| Compound | Space group | System | experiment | Functional | Remark | Result |
|---|---|---|---|---|---|---|
| RbMo3O8 | P-3m1 | - | - | r2SCAN | - | magnetic moment 0.00 μB/atom |
| InAl<sub>2</sub>P<sub>3</sub> | P6<sub>1</sub>, #169 | - | - | HSE06 | - | calculated band gap 2.57 eV |
| Mn<sub>5</sub>O<sub>8</sub> | Imm2, #44 | - | Mn5O8 (C2/m): ordered moment = 2.4 μB (for Mn, 9 K, neutron powder diffraction) | r2SCAN+U | the magnetic order is undecided | largest atomic moment 4.01 μB; magnetisation 0.71 T; lead of parallel spins over the best other order -6.8 meV per magnetic atom |
| CuMn2O4 | Imma | - | - | r2SCAN | - | magnetic moment 0.00 μB/atom |
| NaOH | Amm2, #38 | - | - | r2SCAN+rVV10 | - | magnetic moment 0.00 μB/atom |
| BaYMn<sub>2</sub>O<sub>5</sub> | P4/mmm, #123 | - | - | PBE | - | calculated band gap 0.00 eV |
| Na3TlCeO5 | P-1 | no spin | - | r2SCAN | - | calculated least direct gap 2.35 eV |
| UO<sub>3</sub> | Pnma, #62 | no spin | UO3 (phase not stated): formation enthalpy = -1263.6 kJ/mol (298 K) | r2SCAN | - | formation energy -3.21 eV/atom |
| (H2S)(Br2) | Imm2 | - | - | r2SCAN+rVV10 | - | density 3.11 g/cm³; energy above competing phases 73 meV/atom; cohesive energy 2.28 eV/atom |
| Cs<sub>4</sub>Rb<sub>2</sub>Np<sub>2</sub>O<sub>9</sub> | Cmmm, #65 | - | - | r2SCAN | - | density 5.81 g/cm³; cohesive energy 4.67 eV/atom |
| Zn<sub>2</sub>Fe(CN)<sub>6</sub> | P-31m, #162 | - | - | r2SCAN+rVV10 | - | calculated least direct gap 3.10 eV |
| NiAs-type VS | P6<sub>3</sub>/mmc, #194 | - | density = 4.89 g/cm³ (hexagonal, theoretical density) | PBE | - | density 5.18 g/cm³; cohesive energy 5.12 eV/atom; states at Fermi level 0.74 per eV per atom |
| Y2HgS4 | Fd-3m | - | - | r2SCAN | - | formation energy -1.77 eV/atom |
| Rb<sub>2</sub>TaBr<sub>4</sub>F<sub>2</sub> | C2/m, #12 | - | - | r2SCAN+rVV10 | - | largest atomic moment 0.33 μB; magnetisation 0.00 T; lead of parallel spins over the best other order -7 meV per magnetic atom |
| Li<sub>3</sub>Fe<sub>2</sub>O<sub>5</sub> | C2/m, #12 | - | - | r2SCAN+U | - | volume 8.7 Å³/atom |
| HfNi4Cu | F-43m | - | - | r2SCAN | - | bulk modulus 202 GPa |
| CoZn2As | P42/mnm | - | - | r2SCAN | - | magnetic moment 0.24 μB/atom |
| ThHfO<sub>4</sub> | I4<sub>1</sub>/amd, #141 | - | - | r2SCAN | - | density 8.18 g/cm³; energy above competing phases 251 meV/atom; cohesive energy 7.69 eV/atom |
| CsNb<sub>3</sub>S<sub>6</sub> | P-62m, #189 | - | - | r2SCAN | - | largest atomic moment 0.13 μB; magnetisation 0.03 T; size of the spin polarisation at Fermi level 33 % |
| La<sub>2</sub>Si<sub>2</sub>O<sub>7</sub> | C2/m, #12 | - | - | PBE | - | calculated least direct gap 4.64 eV |
| NaFeOF<sub>2</sub> | Pna2<sub>1</sub>, #33 | - | - | r2SCAN+U | - | calculated least direct gap 2.87 eV |
| CrWO<sub>4</sub> | Cmmm, #65 | - | - | r2SCAN+U | - | volume 10.7 Å³/atom |
| MgHSCl | P6<sub>3</sub>mc, #186 | - | - | r2SCAN+rVV10 | - | magnetic moment 0.00 μB/atom |
| Ra4CrSe5 | P4/nmm | - | - | r2SCAN+rVV10 | the magnetic order is undecided | largest atomic moment 3.44 μB; magnetisation 0.13 T; size of the spin polarisation at Fermi level 100 %; lead of parallel spins over the best other order 0.0 meV per magnetic atom |
| LiTaO<sub>2</sub>F<sub>2</sub> | I-4m2, #119 | - | - | r2SCAN+rVV10 | - | magnetic moment 0.00 μB/atom |
| Na<sub>3</sub>VO<sub>4</sub> | Pmn2<sub>1</sub>, #31 | - | - | r2SCAN | - | volume 14.7 Å³/atom |
| Ba<sub>2</sub>SrCl<sub>6</sub> | Immm, #71 | - | - | G0W0 from r2SCAN, before the exciton | - | calculated band gap by G0W0, before the exciton 8.20 eV |
| K<sub>2</sub>Ag(CN)<sub>2</sub> | P-1, #2 | - | - | r2SCAN | - | magnetic moment 0.00 μB/atom |
| CuScTiS4 | Imma | - | - | PBE | - | formation energy -1.32 eV/atom |
| Ra<sub>2</sub>SiO<sub>4</sub> | C2/m, #12 | - | - | r2SCAN | - | formation energy -3.09 eV/atom |
| K<sub>2</sub>CaMgBi<sub>2</sub> | Pmc2<sub>1</sub>, #26 | - | - | r2SCAN+rVV10 | - | calculated band gap 0.62 eV |
| ScZrCoSi<sub>2</sub> | C2/m, #12 | - | - | r2SCAN | - | volume 16.1 Å³/atom |